crystal & symmetry & system & theory & remark & formation energy per atom [eV per atom] & measured \\
\hline
GeSn$_{2}$N$_{4}$ & Pm & - & PBE & - & 0.29 & - \\
BaSb$_{2}$Fe$_{2}$O$_{7}$ & R32 & - & PBE+U & - & -2.02 & - \\
15R-SiC & R3m & - & SevenNet-0 (machine-learned potential) & - & -0.28 & formation enthalpy -0.34 eV/atom (15R, 298 K) \\
ZnCuO$_{2}$ & P3m1 & - & PBE & - & -0.93 & - \\
Hf1 Nb1 O4 & I-4m2 & - & PBE & - & -2.98 & - \\
NbWSe$_{2}$Te$_{2}$ & P3m1 & - & PBE+D3(BJ) & - & -0.45 & - \\
In$_{4}$Ni$_{3}$Pt & R3 & - & MACE-MPA-0 (machine-learned potential) & - & -0.15 & - \\
HfTi2N3 & P-3m1 & - & PET-MAD-S 1.6 (machine-learned potential) & - & -1.95 & - \\
SnSi$_{5}$C$_{6}$ & Cm & - & PBE & doubtful: it includes the strain energy of another functional's geometry & -0.02 & - \\
PbZrO3 & P4mm & - & LDA & doubtful: it includes the strain energy of another functional's geometry & -2.85 & - \\
Cd$_{6}$PAs$_{3}$ & R-3m & - & PBE & - & 0.12 & - \\
hexagonal GeSb4Te7 & P-3m1 & - & LDA & doubtful: it includes the strain energy of another functional's geometry & -0.10 & formation enthalpy -135.32 kJ/mol (layered tetradymite-like, 298 K, silver-saturated, extrapolated from 455-505 K, EMF of galvanic cells) \\
ZnSn3O4 & P4mm & - & rev-vdW-DF2 & - & -1.36 & - \\
ZrHfO$_{4}$ & P-4m2 & - & r2SCAN & - & -3.83 & - \\
hexagonal La$_{2}$O$_{3}$ & P-3m1 & - & r2SCAN & doubtful: it includes the strain energy of another functional's geometry & -3.68 & formation enthalpy -1800 kJ/mol (298 K) \\
Pt$_{2}$SnTaTe$_{8}$ & P2/m & - & PBEsol & - & -0.23 & - \\
Tl2ZnHfS4 & C2/m & - & r2SCAN & - & -1.05 & - \\
AlYLa$_{2}$O$_{6}$ & Amm2 & - & r2SCAN & doubtful: it includes the strain energy of another functional's geometry & -3.64 & - \\
BiSbSeTe$_{2}$ & C2/m & C2/m order with 67% unlike pairs & PBE+D3(BJ) & - & -0.24 & - \\
TiSb & Fm-3m & - & PBEsol & - & -0.35 & TiSb (P63/mmc): formation enthalpy -126.6 kJ/mol (powder, 298 K, high-temperature direct synthesis calorimetry) \\
Mg3PAs & Cmme & - & PBE & - & -0.48 & - \\
Sn$_{4}$S$_{2}$SeTe & Pm & - & LDA & doubtful: it includes the strain energy of another functional's geometry & -0.41 & - \\
SnO & Cmce & - & rev-vdW-DF2 & - & -1.33 & SnO (romarchite, P4/nmm): formation enthalpy -285.8 kJ/mol \\
Ga$_{5}$BN$_{4}$As$_{2}$ & P3m1 & - & r2SCAN+rVV10 & doubtful: it includes the strain energy of another functional's geometry & -0.37 & - \\
SnSi$_{4}$C$_{5}$ & Cm & - & PBE & - & -0.01 & - \\
Mo$_{2}$S$_{3}$Te & Pmn2$_{1}$ & - & PET-MAD-S 1.6 (machine-learned potential) & doubtful: it includes the strain energy of another functional's geometry & -0.81 & - \\
B2 ScMg & - & started as CsCl type & PET-OMat-S (machine-learned potential) & - & -0.04 & - \\
Fe2Co3Ni3 & P4mm & - & PBEsol & - & -0.04 & - \\
Ru$_{2}$Lu$_{2}$GeSi & Pmn2$_{1}$ & - & PET-OMAD-S (machine-learned potential) & - & -0.83 & - \\
Ge$_{2}$SbInTe$_{5}$ & P3m1 & - & rSCAN & doubtful: it includes the strain energy of another functional's geometry & -0.13 & - \\
Th$_{2}$AsPTe$_{2}$ & P-4m2 & - & PBEsol+SOC & doubtful: it includes the strain energy of another functional's geometry & -1.16 & - \\
Bi$_{3}$Au$_{3}$Ba$_{2}$O$_{8}$ & R32 & - & MACE-MPA-0 (machine-learned potential) & - & -1.13 & - \\